First-principles data

Crystal; Space group; expt.; Theory; Result
Cr2InSc3O12; Amm2; -; PET-MAD-S 1.6 (machine-learned potential); "G_Hill 54.83 GPa; modulus of elasticity (Hill average) 146.9 GPa; frequency of the highest optical mode at Γ in the computed cell 972.1 1/cm; formation energy referenced to the I-42m phases of In2CrO6 and Sc2CrO6 7.063 meV per atom; Poisson's ratio (Hill) 0.340; speed of sound (longitudinal, polycrystalline) 7.260 km s⁻¹"
CsCuZnSe2; Cmme; -; DFT-PBEsol; "G_Hill 11.28 GPa; modulus of elasticity (Hill average) 29.17 GPa; Poisson's ratio (Hill) 0.293"
Mo5Ir4Rh; P4/mmm; -; PET-OMAD-S (machine-learned potential); "G_Hill 162.3 GPa; modulus of elasticity (Hill average) 410.7 GPa; stiffness matrix element C11 576.2 GPa; stiffness matrix element C12 90.33 GPa; stiffness matrix element C13 202.5 GPa; stiffness matrix element C33 480.8 GPa"
CuCs2As; Cmcm; -; PET-MAD-S 1.6 (machine-learned potential); "G_Hill 6.88 GPa; modulus of elasticity (Hill average) 18.15 GPa; frequency of the highest optical mode at Γ in the computed cell 251.2 1/cm; Poisson's ratio (Hill) 0.320; speed of sound (longitudinal, polycrystalline) 2.329 km s⁻¹; polycrystalline transverse sound velocity 1.199 km s⁻¹"
AlTiBr5Cl; P1; -; MACE-MPA-0 (machine-learned potential); "G_Hill 20.92 GPa; modulus of elasticity (Hill average) 49.49 GPa; frequency of the highest optical mode at Γ in the computed cell 265.4 1/cm; Poisson's ratio (Hill) 0.183; speed of sound (longitudinal, polycrystalline) 3.674 km s⁻¹; polycrystalline transverse sound velocity 2.289 km s⁻¹"
PdCaP; Pmc2_1; -; MACE-MPA-0 (machine-learned potential); "G_Hill 32.00 GPa; modulus of elasticity (Hill average) 83.83 GPa; Poisson's ratio (Hill) 0.310; speed of sound (longitudinal, polycrystalline) 4.869 km s⁻¹; polycrystalline transverse sound velocity 2.556 km s⁻¹; Debye temperature Θ_D from the average sound velocity 313.2 K"
HgP2; Cm; -; PET-OMat-S (machine-learned potential); "G_Hill 12.50 GPa; modulus of elasticity (Hill average) 30.75 GPa; Poisson's ratio (Hill) 0.230"
Hg4MgSTe4; I-4m2; -; DFT-PBEsol; "G_Hill 12.76 GPa; modulus of elasticity (Hill average) 34.84 GPa; stiffness matrix element C11 67.31 GPa; stiffness matrix element C12 26.35 GPa; stiffness matrix element C13 37.52 GPa; stiffness matrix element C33 50.82 GPa"
AgNa2AsS4; I-4; -; DFT-PBEsol; "G_Hill 10.33 GPa; modulus of elasticity (Hill average) 27.93 GPa; stiffness matrix element C11 58.22 GPa; stiffness matrix element C12 30.04 GPa; stiffness matrix element C13 23.57 GPa"
WRhO5; Pmma; -; MACE-MPA-0 (machine-learned potential); "G_Hill 94.36 GPa; modulus of elasticity (Hill average) 249.5 GPa; frequency of the highest optical mode at Γ in the computed cell 757.9 1/cm; Poisson's ratio (Hill) 0.322; speed of sound (longitudinal, polycrystalline) 7.041 km s⁻¹; polycrystalline transverse sound velocity 3.608 km s⁻¹"
RuFeK2S6; R3m; -; PET-OMat-S (machine-learned potential); "G_Hill 10.52 GPa; modulus of elasticity (Hill average) 28.26 GPa; frequency of the highest optical mode at Γ in the computed cell 387.2 1/cm; formation energy referenced to the R-3m phases of KRuS3 and KFeS3 0.818 meV per atom; Poisson's ratio (Hill) 0.344; speed of sound (longitudinal, polycrystalline) 3.826 km s⁻¹"
V2Cu6S4Te3Se; Cm; -; PET-MAD-S 1.6 (machine-learned potential); "G_Hill 22.89 GPa; modulus of elasticity (Hill average) 58.11 GPa; frequency of the highest optical mode at Γ in the computed cell 428.8 1/cm; formation energy referenced to the Cmm2 phases of Cu3VS2Te2 and Cu3VS2Se2 -0.008 meV per atom; Poisson's ratio (Hill) 0.269; speed of sound (longitudinal, polycrystalline) 3.792 km s⁻¹"
GaLa5Se4; I4/m; -; MACE-MPA-0 (machine-learned potential); "G_Hill 32.37 GPa; modulus of elasticity (Hill average) 82.99 GPa; stiffness matrix element C11 133.5 GPa; stiffness matrix element C12 36.28 GPa; stiffness matrix element C13 20.06 GPa; stiffness matrix element C33 150.5 GPa"
Al2CuTi6; P-62m; -; PET-MAD-S 1.6 (machine-learned potential); "G_Hill 58.98 GPa; modulus of elasticity (Hill average) 150.8 GPa; stiffness matrix element C11 196.6 GPa; stiffness matrix element C12 82.06 GPa; stiffness matrix element C13 74.70 GPa; stiffness matrix element C33 166.7 GPa"
CuSrSb; P6_3/mmc; shear modulus 35 GPa (polycrystal, 99% dense, 295 K, sing-around ultrasonics), Young's modulus 85 GPa (polycrystal, 99% dense, 295 K, sing-around ultrasonics), longitudinal speed of sound 4.237 km/s (polycrystal, 295 K, ultrasonic pulse), transverse speed of sound 2.5 km/s (polycrystal, 295 K, ultrasonic pulse), Debye temperature 279 K (polycrystal, from elastic constants, from room-temperature ultrasonic sound velocities); PET-OMat-S (machine-learned potential); "G_Hill 31.49 GPa; modulus of elasticity (Hill average) 77.20 GPa; Poisson's ratio (Hill) 0.226; speed of sound (longitudinal, polycrystalline) 3.941 km s⁻¹; polycrystalline transverse sound velocity 2.345 km s⁻¹; Debye temperature Θ_D from the average sound velocity 259.7 K"
RhYMg; P-62m; -; PET-OMAD-S (machine-learned potential); "G_Hill 35.64 GPa; modulus of elasticity (Hill average) 93.57 GPa; stiffness matrix element C11 124.4 GPa; stiffness matrix element C12 58.34 GPa; stiffness matrix element C13 67.81 GPa; stiffness matrix element C33 113.4 GPa"